## CsMnCl3 in Pm-3m
LDA results
volume per atom: 24 Å³/atom
experiment: CsMnCl3 (R3m): volume = 28.11 Å³/atom (diffraction)

## orthorhombic perovskite magnesium metagermanate
SG4 results
volume per atom: 9 Å³/atom
experiment: MgGeO3 (C2/c): volume = 10.88 Å³/atom (293 K, diffraction)

## C₅H₂BrI₂N in P2₁/c
vdW-DF3-opt1 results
volume per atom: 17 Å³/atom
experiment: volume = 18.93 Å³/atom (299 K, diffraction)

## Ag₃AuIn₈ in Ibam
r2SCAN results
volume per atom: 22 Å³/atom

## ordered NaBr₀.₅I₀.₅ in R-3m
HSEsol results
volume per atom: 29 Å³/atom

## ordered ZrTe₀.₅Se₀.₅ in P-1
PBEsol results
volume per atom: 21 Å³/atom

## Mn6O in P-31m
vdW-DF-cx results
volume per atom: 10 Å³/atom

## NbV₂Pb₆ in C222
r2SCAN results
volume per atom: 24 Å³/atom

## Sc₅Cu₄Al in P4/mmm, +4.5% strain applied along the [100] axis
SG4 results
volume per atom: 17 Å³/atom

## LiVIrAl in F-43m
MS2 results
volume per atom: 13 Å³/atom

## NbTaCo₃Ir in R3m
MACE-MPA-0 (machine-learned potential) results
volume per atom: 14 Å³/atom

## ordered MoSSe₀.₅Te₀.₅ in P3m1, -3% equibiaxial strain in (0001)
MACE-MPA-0+D3(BJ) (machine-learned potential) results
volume per atom: 19 Å³/atom